Computed values

Q: What does LDA give for Sc2GaN3 (I4/mmm) (remark: doubtful: it includes the strain energy of another functional's geometry)?
A: The heat of formation is -1.61 eV per atom.

Q: What does PBE give for ordered Sr0.5Ca0.5 (P4/mmm)?
A: The mixing energy relative to Ca and Sr in the Fm-3m structure is 17.25 meV/atom.

Task: estimate the PBE+D3 result for a (110)-oriented cubic CsO4Cl surface (11.4 Å thin film) (remark: doubtful: it includes the strain energy of another functional's geometry).
Answer: surface formation energy 0.22 J m-2

Q: What does PET-OMAD-S (machine-learned potential) give for Al3In3Ga2N8 (Cm)?
A: The V/N is 12.5 Å^3/atom.

Task: estimate the PBEsol result for antiperovskite Na3OCl.
Answer: V/N 18.0 Å^3/atom
Experiment gives it a volume of 18.18 Å³/atom (diffraction).

Q: What does PBEsol give for As substituting for O (site 2 of 3) in orthorhombic tridymite (SiO2) (C2221) (4.17% As)?
A: The total spin moment per cell is 1.004 μB and the max. atomic spin moment m_s is 0.389 μB.

Task: estimate the PBEsol result for SnSi3CGe3 (Pm).
Answer: heat of formation 0.32 eV per atom

Q: What does PBE0@PBE give for the (11-20) surface of GaAl3O6 (R-3) (4.8 Å film)?
A: The IP is 8.62 eV.